First-principles data

orthorhombic Hg4CdSTe4 (space group Imm2); SOGGA11 (remark: without LO-TO splitting); top zone-centre optical mode 198 cm⁻¹
2H-molybdenum ditelluride, +1% strain applied along the [11-20] axis; r2SCAN+rVV10 (remark: without LO-TO splitting); top zone-centre optical mode 292 cm⁻¹; vs observed: unstrained MoTe2 (P63/mmc): highest zone-centre phonon 290 cm⁻¹ (micro-Raman)